Computed values

## Nb3Ir2PdZnIn2 (Amm2, orthorhombic)
r²SCAN results
density: 11.74 g/cm³
mean distance to the nearest neighbour: 2.695 Å
lattice constant a: 2.958 Å
lattice constant b: 13.18 Å
lattice constant c: 7.726 Å
mean distance from the Nb site to its 13 nearest neighbours: 2.931 Å

## FeB-type MnB (Pnma), +1.5% uniaxial strain along [010]
LDA results
density of states within about 0.2 eV of the Fermi level: 0.758 states/eV per atom
spin polarisation near the Fermi level: 27.66 %
largest spin moment on one atom: 1.592 μB

## Zr-Co-Ga compound Zr3Co2Ga3 (P-62m, hexagonal), +6.75% [1-100]/[0001] shear strain
optPBE-vdW results
density of states within about 0.2 eV of the Fermi level: 0.587 states/eV per atom

## 1T-Nb2CS2, at a pressure of 0.5 GPa
LDA results
density of states within about 0.2 eV of the Fermi level: 0.263 states/eV per atom

## Li3MgW2Pd18 (I4mm)
r²SCAN results
density of states within about 0.4 eV of the Fermi level: 0.744 states/eV per atom

## Mn3TeO6 (R-3, rhombohedral)
HSEsol results
onset of strong absorption (10 per μm): 4.151 eV
reflectance at 589 nm: 11.32 %
refractive index at 589 nm: 2.013
extinction coefficient at 589 nm: 0.032
refractive index at 193 nm: 2.228
extinction coefficient at 193 nm: 0.321

## HgNi2O4 (Fd-3m)
PBE+U results
volume: 11.8 Å³/atom

## CdSnAs2 (Cm)
PBEsol results
remark: doubtful: it relaxed to a cell whose proportions differ from the given one's by over 8%
energy of formation: -0.03 eV/atom
observed: CdSnAs2 (I-42d): formation enthalpy -60.7 kJ/mol

## Ni2Co3RuSi4 (nickel cobalt ruthenium silicide) (P2/m, monoclinic)
r²SCAN results
volume: 11.9 Å³/atom

## Nb-Mo-Ni compound Nb3Mo3Ni2 (P4mm, tetragonal)
MACE-MPA-0 (machine-learned potential) results
elastic constant C44: 66.31 GPa
Poisson's ratio (Hill average): 0.387
longitudinal speed of sound in a polycrystal: 5.283 km/s
transverse speed of sound in a polycrystal: 2.265 km/s
elastic Debye temperature: 305.9 K

## Pb4CdS5 (lead cadmium sulfide) (I4/mmm, tetragonal)
PBEsol results
volume: 24.7 Å³/atom

## GaAl2As3 (P3m1), +3.6% biaxial strain in the (0001) plane, other dimensions held
r²SCAN results
hole mass (harmonic mean over directions): 0.192 m_e
mean in-plane stress, positive in tension: 5.768 GPa

## HfPtTe4 (C2/m)
HSE06+D3(BJ) results
density of states within about 0.2 eV of the Fermi level: 0.132 states/eV per atom

## ordered Sn0.5Ge3.5C (I-4m2, tetragonal), uniaxially strained by +0.75% along [100]
r²SCAN results
lattice constant c: 27.52 Å
density: 5.631 g/cm³
mean distance to the nearest neighbour: 2.258 Å
shortest distance from Ge to its first shell of neighbours: 2.125 Å
longest distance from Ge to its first shell of neighbours: 2.396 Å
mean transverse strain: -0.251 %

## NpIr2Si2 (neptunium iridium silicide) (P4/nmm, tetragonal), uniaxially strained by +2.25% along [001]
vdW-DF-cx results
remark: not the ground state
density of states within about 0.2 eV of the Fermi level: 1.755 states/eV per atom
spin polarisation near the Fermi level: 71.87 %
largest spin moment on one atom: 3.382 μB

## MgLi2SiTe4 (I-42m)
PET-OMat-S+D3(BJ) (machine-learned potential) results
volume: 29.0 Å³/atom

## Sn4Zn2S3Se3 (C2/m, monoclinic), at a pressure of 6 GPa
PBEsol results
volume: 20.6 Å³/atom

## C5H5BO4 (P2_1/c, monoclinic), (001)-plane biaxial strain: +1.2%
HSE06+D3(BJ) results
mean electron mass: 6.18 m_e

## Ag2B2SSe3 (C2, monoclinic), 33% unlike-species pairs, C2 ordering
LDA results
remark: doubtful: it includes the strain energy of another functional's geometry
energy relative to the C2 order with 50% unlike pairs: 3.338 meV/atom

## Mn3Ge (manganese germanide) (P6_3/mmc, hexagonal), uniaxially strained by +2.4% along [1-100]
PBEsol results
calculated band gap: 0.00 eV
observed: unstrained Mn3Ge (phase not stated): band gap 0 eV (a metal, no gap)

## Sc-Ta-Nb compound ScTa6Nb2 (P-3m1, trigonal), uniaxially strained by -1% along [11-20]
r²SCAN results
lattice constant a: 4.711 Å
lattice constant c: 8.748 Å
density: 13.10 g/cm³
mean distance to the nearest neighbour: 2.811 Å
shortest distance from Nb to its first shell of neighbours: 2.756 Å
longest distance from Nb to its first shell of neighbours: 2.926 Å

## ZrTe5 (zirconium telluride) (Cmcm, orthorhombic), (001)-plane biaxial strain: -3%
vdW-DF-C09 results
calculated band gap: 0.00 eV
observed: unstrained ZrTe5 (Cmcm): band gap 0.04 eV (255 K, ARPES)

## SrHfO3 (strontium hafnium oxide) (Cmcm, orthorhombic), uniaxially strained by -1% along [100]
r²SCAN results
hole mass (harmonic mean over directions): 2.389 m_e
energy relative to the unstrained cell: 0.615 meV/atom
uniaxial stress, positive in tension: -0.801 GPa

## Cu6In2SnSb (P-6m2)
r²SCAN-L results
remark: doubtful: it includes the strain energy of another functional's geometry
energy of formation: 0.11 eV/atom